Simulation summary

formula; space group; method; result; lab value
BaKB5O9; P21/c; revPBE; "unit cell dimension a 6.801 Å; cell length b 14.902 Å; lattice parameter c 8.833 Å; angle β between lattice vectors a and c 104.17 degrees"; -
Nb2Co4O9; P-3c1; r²SCAN; "unit cell dimension a 5.141 Å; lattice parameter c 14.097 Å"; a = 5.174, c = 14.146 Å (297 K, diffraction)
RbPSe6; Pca21; vdW-DF-cx; "unit cell dimension a 11.782 Å; cell length b 6.761 Å; lattice parameter c 11.175 Å"; a = 11.776, b = 6.858, c = 11.46 Å (293 K, diffraction, on the paper's own axes)
AlB2-type TiB2; P6/mmm; rev-vdW-DF2; "unit cell dimension a 3.025 Å; lattice parameter c 3.215 Å"; a = 3.03, c = 3.229 Å (hexagonal)
RbCu2VS4; Ama2; LAK; "unit cell dimension a 7.513 Å; cell length b 18.380 Å; lattice parameter c 5.469 Å"; a = 7.382, b = 18.187, c = 5.413 Å (293 K, diffraction, on the paper's own axes)
RbCuZrSe3; Cmcm; vdW-DF-cx; "unit cell dimension a 3.869 Å; cell length b 15.084 Å; lattice parameter c 10.119 Å"; a = 3.895 Å (single crystal, 293 K, single-crystal X-ray diffraction, on the paper's own axes)
Ta4AlC3; P63/mmc; vdW-DF-cx; "unit cell dimension a 3.080 Å; lattice parameter c 24.583 Å"; a = 3.1, c = 24.1 Å (α)
FeBr2; P-3m1; r²SCAN; "unit cell dimension a 3.763 Å; lattice parameter c 6.477 Å"; a = 3.74, c = 6.171 Å (hexagonal)
ZrGeTe4; Cmc21; LAK; "unit cell dimension a 4.098 Å; cell length b 17.274 Å; lattice parameter c 11.383 Å"; a = 3.986, b = 15.95, c = 11.021 Å (orthorhombic layered, single crystal XRD, on the paper's own axes)
CuB2O4; I-42d; RPBE; "unit cell dimension a 11.693 Å; lattice parameter c 5.749 Å"; a = 11.497, c = 5.629 Å (single crystal, 298 K, single-crystal X-ray diffraction)
Cd4P2I3; Pbca; MS2; "unit cell dimension a 12.587 Å; cell length b 13.053 Å; lattice parameter c 12.720 Å"; a = 12.654, b = 12.89, c = 12.725 Å (diffraction, on the paper's own axes)
celestine (SrSO4); Pnma; HSE06+D3; "unit cell dimension a 8.282 Å; cell length b 5.326 Å; lattice parameter c 6.830 Å"; a = 8.36 Å (synchrotron powder XRD, on the paper's own axes)
V4AlS8; F-43m; HSEsol; unit cell dimension a 9.707 Å; a = 9.656 Å (X-ray powder diffraction)
C40 VSi2; P6422; MS2; "unit cell dimension a 4.535 Å; lattice parameter c 6.312 Å"; a = 4.562 Å (hexagonal)
tetradymite-type Sb2Te2Se; R-3m; HSEsol; "unit cell dimension a 4.162 Å; lattice parameter c 29.976 Å"; a = 4.188, c = 29.937 Å (tetradymite type)
Ga5Dy3O12 garnet; -; r²SCANh; unit cell dimension a 12.237 Å; a = 12.32 Å (garnet)